{"compound": "Ni₂Pd₄Cu₃Al₃", "space_group": "P3m1", "method": "PBEsol", "volume [Å³ per atom]": 12.9}
{"compound": "Rb₄OsO₄", "space_group": "C2/m", "method": "TPSS", "largest spin moment on one atom [μB]": 1.294}
{"compound": "Hf₅RhCo₄", "space_group": "P4/mmm", "method": "LDA", "remark": "doubtful: it includes the strain energy of another functional's geometry", "formation energy [eV per atom]": -0.51}
{"compound": "Yb₂AgAuIn₄", "space_group": "Amm2", "system": "+3% strain along [010], no Poisson relaxation", "method": "r2SCAN", "remark": "doubtful: the average over energy may be far from the value at the Fermi level itself, and can even change the other way", "density of states within about 0.2 eV of the Fermi level [states/eV per atom]": 2.263}
{"compound": "TiWCSi", "space_group": "R3m", "method": "PBEsol", "formation energy [eV per atom]": -0.41}
{"compound": "FeAu4Cu3", "space_group": "Pmmm", "method": "HSE06", "remark": "doubtful: it relaxed to a cell whose proportions differ from the given one's by over 8%", "density of states within about 0.2 eV of the Fermi level [states/eV per atom]": 0.233, "spin polarisation near the Fermi level [%]": 0.65, "largest spin moment on one atom [μB]": 3.441}
{"compound": "Sn2Cd3SeTe4", "space_group": "I4mm", "method": "LDA", "density of states within about 0.2 eV of the Fermi level [states/eV per atom]": 0.206}
{"compound": "NbPt₄Se₈Te₂", "space_group": "P3m1", "system": "+2.4% (0001) biaxial strain, out-of-plane dimension fixed", "method": "HSE06+D3(BJ)", "calculated band gap [eV]": 0.00}
{"compound": "Cd3MnS2Se2", "space_group": "R-3m", "method": "MACE-MPA-0 (machine-learned potential)", "formation energy [eV per atom]": -0.48}
{"compound": "Mn₄C₃O", "space_group": "Cmmm", "method": "r2SCAN", "formation energy [eV per atom]": -0.35}
{"compound": "ReCoIn", "space_group": "I4mm", "method": "PBEsol", "longitudinal speed of sound in a polycrystal [km/s]": 4.630, "transverse speed of sound in a polycrystal [km/s]": 2.274, "elastic Debye temperature [K]": 310.8}
{"compound": "YAuTe₂", "space_group": "P-3m1", "method": "TASK", "calculated smallest direct gap [eV]": 1.238}
{"compound": "FePSe4", "space_group": "C2/m", "method": "HSE06", "largest spin moment on one atom [μB]": 1.396}
{"compound": "Ag₅PdAl₉", "space_group": "R3", "system": "(10-10) in-plane biaxial strain of +3.6%", "method": "PET-OMat-S (machine-learned potential)", "volume [Å³ per atom]": 18.4}
{"compound": "In₄AlP₃As₂", "space_group": "I-4m2", "method": "MACE-MPA-0 (machine-learned potential)", "shear modulus (Hill average) [GPa]": 27.48, "Young's modulus (Hill average) [GPa]": 72.34, "elastic constant C11 [GPa]": 111.3, "elastic constant C12 [GPa]": 31.75, "elastic constant C13 [GPa]": 55.26, "elastic constant C33 [GPa]": 83.65}
{"compound": "L12 FePt3", "space_group": "Pm-3m", "system": "at 7.5 GPa", "method": "r2SCAN", "remark": "not the ground state", "volume [Å³ per atom]": 14.3, "lab value": "FePt3 (Pm-3m) at ambient pressure: volume = 14.42 Å³/atom (diffraction)"}